Calculated properties

MACE-MPA-0 (machine-learned potential) predicts that CoB (#62) (ε_biax = -1.6% in the (001) plane) has a strain energy of 6.047 meV per atom and a mean in-plane stress σ∥ (positive = tensile) of -7.907 GPa. When Sn (I41/amd) is measured, the highest zone-centre phonon is 126.6 cm⁻¹ (β-Sn, Γ5 mode, zero-pressure value of fit to pressure data, Raman spectroscopy). PET-MAD-S 1.6 (machine-learned potential) predicts that white tin (Sn) (remark: without LO-TO splitting) has a highest phonon wavenumber at q = 0 (without LO–TO splitting) of 116 cm-1. SevenNet-0 (machine-learned potential) predicts that InGa2AlN2As2 (#8) (remark: doubtful: it relaxed to a cell whose proportions differ from the given one's by over 8%) has a ΔEf of -0.25 eV/atom. HISS gives ordered Ta2.5Nb0.5Ru (#139) a volume of 16.7 Å3/atom. DFT (r2SCAN) gives Pb3SnS4 (R-3m) (-1.2% biaxial strain in the (0001) plane) (remark: without LO-TO splitting) a highest phonon wavenumber at q = 0 (without LO–TO splitting) of 241 cm-1. DFT (PBEsol) predicts that ordered Ge0.75Sn0.25 (#115) has a volume of 25.6 Å3/atom. sX-LDA gives As4Se3 (#166) a volume of 21.3 Å3/atom. DFT (r2SCAN) predicts that Ni6GeSi2 (#174) has a D(E) averaged from about 0.2 eV below to about 0.2 eV above EF of 0.317 states/eV per atom. DFT (r2SCAN) gives ScZr4Zn (Cmmm) (remark: without LO-TO splitting) a highest phonon wavenumber at q = 0 (without LO–TO splitting) of 207 cm-1. GW (G₀W₀@HSE06) gives InGaSTe2 (#9) (ε_biax = -1% in the (001) plane) a calculated E_gap of 2.50 eV. DFT (PBEsol) gives ScRhAu4 (#12) a wavenumber of the lowest-lying optical phonon at the Brillouin zone centre (negative if imaginary) of 53.90 cm-1, an e-ph coupling constant of 0.291 and a 300 K electron mean free path of 8.329 nm. r2SCAN+D3(BJ) gives MgCdSeS (#1) (remark: doubtful) a hole effective mass (harmonic mean over directions) of 0.599 m₀. hybrid DFT (HSE06) predicts that Cs2AgRhF6 (Fm-3m) has a calculated smallest direct gap of 3.828 eV. B3PW91 gives MgZn3S2Se2 (#42) a calculated smallest direct gap of 3.271 eV. DFT (r2SCAN) gives In2AlP2Bi (P-3m1) a D(E) averaged from about 0.2 eV below to about 0.2 eV above EF of 0.332 states/eV per atom. DFT-LDA predicts that Sn3SSe3Te2 (P3m1) has a D(E) averaged from about 0.2 eV below to about 0.2 eV above EF of 0.332 states/eV per atom. DFT (r2SCAN) gives Hf6CNO (P312) (-4.5% uniaxial strain along [1-100]) a wavenumber of the lowest-lying optical phonon at the Brillouin zone centre (negative if imaginary) of 89.75 cm-1. DFT (r2SCAN) predicts that CdSnGeO5 (#15) (remark: doubtful) has a hole effective mass (harmonic mean over directions) of 3.710 m₀. DFT (PBEsol) gives Tl2SBr3Cl3 (#42) a highest Γ-point phonon frequency of the simulation cell of 327.2 cm-1. DFT (r2SCAN) predicts that Ca4GeS5 (#79) (at 2 GPa) has a calculated smallest direct gap of 2.807 eV. DFT (PBEsol) gives Sc3S4 (I4/mmm) (-1.6% biaxial strain in the (100) plane) a calculated E_gap of 0.00 eV. r2SCAN+D3(BJ) predicts that HfTeSe (#12) (at 2 GPa) has a volume of 26.6 Å3/atom. DFT (r2SCAN) predicts that Y2In (P63/mmc) has a wavenumber of the lowest-lying optical phonon at the Brillouin zone centre (negative if imaginary) of 67.73 cm-1. Measurements on Ni4W (I4/m) find a volume of 11.67 Å³/atom (diffraction). PET-OMat-S (machine-learned potential) gives D1a Ni4W a volume of 11.7 Å3/atom. DFT (PBEsol) predicts that Y4AsP2Se (P2/m) (+1.5% biaxial strain in the (001) plane) (remark: without LO-TO splitting) has a highest phonon wavenumber at q = 0 (without LO–TO splitting) of 298 cm-1. DFT (r2SCAN) gives Y2Sc3In2N7 (#160) a ΔEf of -1.44 eV/atom. SCAN+rVV10 gives Cs2ThCl4IBr (#8) (remark: doubtful) an average electron effective mass of 8.72 m₀. vdW-DF-cx gives rutile VO2 (P42/mnm) a net spin moment of 0.33 μ_B/atom. Stillinger-Weber (force field) predicts that Zn3S2Te (#156) has a wavenumber of the lowest-lying optical phonon at the Brillouin zone centre (negative if imaginary) of 68.46 cm-1. DFT (PBEsol) gives Ti2Te (#194) a D(E) averaged from about 0.2 eV below to about 0.2 eV above EF of 0.644 states/eV per atom. DFT (PBEsol) gives ScMo5 (#12) (+1.5% biaxial strain parallel to (001), zero out-of-plane strain) a wavenumber of the lowest-lying optical phonon at the Brillouin zone centre (negative if imaginary) of 137.4 cm-1. rSCAN gives LiAg (#227) a D(E) averaged from about 0.2 eV below to about 0.2 eV above EF of 0.315 states/eV per atom.